Computed values

r²SCAN+rVV10 predicts that LaPd3Se4 in Pm-3n has a volume of 22 Å³/atom.
r²SCAN+rVV10 gives SrPd4Sb2 in P42/mnm a volume of 20 Å³/atom.
r²SCAN+rVV10 gives Zr₂BBr₂ in R3̄m, No. 166 a volume of 21 Å³/atom.
DFT-HSE06 gives Hf₃Sr₂O₈ in C2/m, No. 12 a volume of 14 Å³/atom.
DFT-r2SCAN predicts that Nb₂HfP in I4̄, No. 82 has a volume of 17 Å³/atom.
r²SCAN+U gives CrNa₂F₄ in P2₁/c, No. 14 a volume of 13 Å³/atom. When it is measured, the volume is 12.92 Å³/atom (diffraction).
DFT-r2SCAN predicts that pyrite-type GeN2 in Pa-3 has a volume of 9 Å³/atom.
r²SCAN+rVV10 gives Pd₂Rh₃ in R3̄m, No. 166 a volume of 14 Å³/atom.
r²SCAN+rVV10 predicts that InCu₂Ho in Fm3̄m, No. 225 has a volume of 17 Å³/atom. In experiments on it, the volume is 17.77 Å³/atom (diffraction).
DFT-r2SCAN gives Mg3Ir in P63/mmc a volume of 18 Å³/atom. Measurements on Mg3Ir (P63/mmc) find a volume of 18.43 Å³/atom (diffraction).
r²SCAN+rVV10 gives RhNi₂Ta in Amm2, No. 38 a volume of 13 Å³/atom.
r²SCAN+D4 predicts that trigonal ZrLi₂F₆ has a volume of 11 Å³/atom. In experiments on ZrLi2F6 (P-31m), the volume is 11.09 Å³/atom (diffraction).
HSEsol gives LiNbO3-type SnZnO₃ in R3c, No. 161 a volume of 11 Å³/atom.
DFT-r2SCAN gives Ni₃Ca₂O₈ in C2/m, No. 12 a volume of 11 Å³/atom.
DFT-r2SCAN gives InCa₂N in Cmcm, No. 63 a volume of 22 Å³/atom. In experiments on it, the volume is 22.16 Å³/atom (diffraction).
DFT-r2SCAN predicts that SnTl₂O₃ in Pnma, No. 62 has a volume of 22 Å³/atom.
DFT-r2SCAN predicts that AlAuY in Pnma, No. 62 has a volume of 21 Å³/atom.
DFT-r2SCAN gives La₄GeAsTe₂ in P2/m, No. 10 a volume of 32 Å³/atom.
r²SCANh gives CuLuO₂ in R3̄m, No. 166 a volume of 14 Å³/atom.
DFT-r2SCAN predicts that RuTiBiO₆ in P312, No. 149 has a volume of 13 Å³/atom.
DFT-r2SCAN gives Pt₇Mn in Fm3̄m, No. 225 a volume of 15 Å³/atom.
DFT-r2SCAN predicts that SiC₄N₄H₁₀ in P2₁, No. 4 has a volume of 11 Å³/atom. In the lab, it shows a volume of 10.52 Å³/atom (133 K, diffraction).
r²SCAN+rVV10 gives V₂O₁₁Se₂ in C2/c, No. 15 a volume of 13 Å³/atom.
DFT-r2SCAN gives Cd₇Au₃ in C2/m, No. 12 (NM calculation) a volume of 20 Å³/atom.
HSE06+D3 gives SnKAs in P6₃mc, No. 186 a volume of 30 Å³/atom. Experiment gives it a volume of 31.13 Å³/atom (diffraction).
rev-vdW-DF2 predicts that NbMoS4 in P-6m2 has a volume of 18 Å³/atom.
DFT-HSE06 predicts that AlZn₂AgTe₄ in I4̄, No. 82 has a volume of 30 Å³/atom.
DFT-r2SCAN predicts that SnIr₂La₂ in C2/c, No. 15 has a volume of 24 Å³/atom.
r²SCAN+U+rVV10 gives O1-CoO₂ in P3̄m1, No. 164 a volume of 10 Å³/atom. As measured, CoO2 (Cm) has a volume of 10.12 Å³/atom (diffraction).
r²SCANh gives orthopyroxene ZnSiO₃ a volume of 11 Å³/atom. In experiments on it, the volume is 10.91 Å³/atom (diffraction).
r²SCAN+U predicts that Na4Cu3FeO8 in C2/m has a volume of 11 Å³/atom.
DFT-r2SCAN gives PtCs₂C₂ in P3̄m1, No. 164 a volume of 30 Å³/atom. As measured, it has a volume of 28.71 Å³/atom (diffraction).